Compound & Symmetry & Case & measured & Method & Remark & Result \\
\hline
VPt14Zn & P4/mmm & neutral Pt vacancy (site 1 of 5), 32-atom cell, from the pure elements & - & r²SCAN & - & defect formation energy 0.55 eV \\
Ag3Cu7 & P4/mmm & - & - & GGA-PBEsol & - & calculated band gap 0.00 eV \\
lithium niobite (LiNbO2) & - & point defect Cd(Nb), 1 in 8 & - & HSE06 & doubtful & calculated widest gap near the Fermi level 0.203 eV; net spin moment of the cell 3 μB \\
alpha-Al2O3 & R-3c & point defect Mn(Al), 1 in 16 & - & mBJ & - & net spin moment of the cell 4 μB; largest spin moment on one atom 3.550 μB \\
Ba3Ga2 & C2/c & (110)-oriented surface, 12.3 Å film & - & r2SCAN+SOC & - & work function 2.26 eV \\
La2Ni3PtGe4 & C222 & point defect Si(Ge) (site 1 of 3), 1 in 12 & - & SOGGA & doubtful: it includes the strain energy of another functional's geometry & substitution energy -0.26 eV \\
NbW5Mo4 & P4/mmm & (101)-oriented surface, 12.4 Å film & - & TASK & - & density of states within about 0.2 eV of the Fermi level 0.675 states/eV per atom \\
Rh4Pt5 & - & slab cut parallel to the (110) plane, about 12 Å thick ({100} on the underlying cubic axes) & - & LDA & - & work function 5.71 eV \\
Cs2KRhF6 & Fm-3m & (110)-oriented surface, 9.6 Å film & - & GGA-PBEsol & - & electron affinity 2.80 eV \\
Hf3Zr2C3N2 & Cm & - & - & SOGGA & - & density of states within about 0.4 eV of the Fermi level 0.220 states/eV per atom \\
cubic perovskite BaSnO3 & - & point defect W(Sn), 1 in 8 & - & r2SCAN+rVV10 & doubtful & substitution energy 0.28 eV \\
MgIr2Sn2 & P-3m1 & (10-10)-oriented surface, 11.6 Å film & - & r²SCAN & - & surface energy 1.55 J/m2 \\
stannite Cu2CdSnSe4 & - & point defect Co(Cu), 1 in 8 & undoped Cu2CdSnSe4 (stannite, I-42m): band gap = 0.9 eV (298 K) & HSE06 & doubtful: the moment doesn't fit the electron count, so bands are partly filled on this k-mesh & calculated widest gap near the Fermi level 0.531 eV; calculated gap between filled and empty levels 0.000 eV; net spin moment of the cell 2.745 μB; largest spin moment on one atom 2.504 μB \\
AlSCl & - & neutral Al vacancy in a sheet, 36-atom cell & - & HSE06 & doubtful & electron affinity 6.75 eV \\
Mg6SSe5 & C2/m & - & - & GGA-PBEsol & - & energy of formation -1.30 eV/atom \\
ordered Sn0.1875Ge0.6875Si0.125 & P3m1 & point defect V(Sn)^× (site 2 of 3), 48-atom cell & - & LDA & - & calculated gap between filled and empty levels 0.000 eV \\
Ta2TiO6 & P42/mnm & (001)-oriented surface, 13.3 Å film & - & GGA-PBEsol & doubtful & work function 3.48 eV \\
Pd5AuIn3 & P63/mcm & neutral Pd vacancy (11-fold site), 36-atom cell, from the pure elements & - & GGA-PBEsol & - & defect formation energy 0.57 eV \\
Ni2AuSn2Sb2 & R-3m & - & - & GGA-PBEsol & - & density of states within about 0.2 eV of the Fermi level 0.498 states/eV per atom \\
Ca2Pt2In & C2/c & - & - & r²SCAN & - & density of states within about 0.2 eV of the Fermi level 0.345 states/eV per atom \\
Hf2S & P63/mmc & point defect Te(S), 1 in 8 & - & r²SCAN & - & substitution energy 2.86 eV \\
La2HfO5 & C2/c & point defect Hf(i)^×, 48-atom cell & - & CAM-B3LYP & doubtful: differences from other cells or methods may come from unequal k-meshes, smearings or other settings & largest spin moment on one atom 0.478 μB \\
V3S4 & C2/m & - & a = 12.638, b = 3.294, c = 5.878 Å (single crystal, single-crystal X-ray diffraction, on the paper's own axes) & r²SCAN & - & density 4.274 g/cm³; mean distance to the nearest neighbour 2.357 Å; lattice constant a 12.68 Å; lattice constant b 3.264 Å; lattice constant c 5.838 Å; β of the conventional cell 115.3 ° \\
Mg3Ga & R-3m & point defect V(Mg)^× (site 1 of 2), 32-atom cell, Mg-rich & - & r²SCAN & - & defect formation energy 0.55 eV \\
La2FePdO6 & R-3 & point defect Pt(Pd), 1 in 4 & - & r2SCAN+rVV10 & not the ground state & density of states within about 0.4 eV of the Fermi level 0.128 states/eV per atom; spin polarisation near the Fermi level -95.83 %; net spin moment of the cell 16 μB; largest spin moment on one atom 3.774 μB \\
Zn3BeS2Te2 & Pm & - & - & PBE0 & - & calculated band gap 2.26 eV \\
LuVO4 & C2/c & point defect Rh(Lu), 1 in 4 & undoped LuVO4 (I41/amd): band gap = 3.87 eV (luminescence excitation spectra) & GGA-PBEsol & doubtful & calculated widest gap near the Fermi level 0.351 eV \\
Sr5InAl8 & R-3m & - & - & mTASK & - & density of states within about 0.4 eV of the Fermi level 0.341 states/eV per atom \\
Zr2MoRh & Fm-3m & (110)-oriented surface, 4.6 Å film & - & rev-vdW-DF2 & - & calculated band gap 0.00 eV \\
Ba2CoB2O6 & C2/m & (100)-oriented surface, 8.3 Å film & - & PBEsol+DMFT & not the ground state & largest lasting moment of a d shell in the paramagnet 2.900 μB; largest instantaneous moment of a d shell 2.920 μB \\
Mn4Fe2PtNi3 & P4mm & (110)-oriented surface, 4.0 Å film & - & GGA-PBEsol & - & mean distance to the nearest neighbour 2.425 Å; distance between the film's outermost nuclei 3.401 Å; shortest distance between two atoms 2.336 Å \\
KNaEuNbO5 & P4/nmm & - & - & HSE06 & - & calculated band gap 3.60 eV \\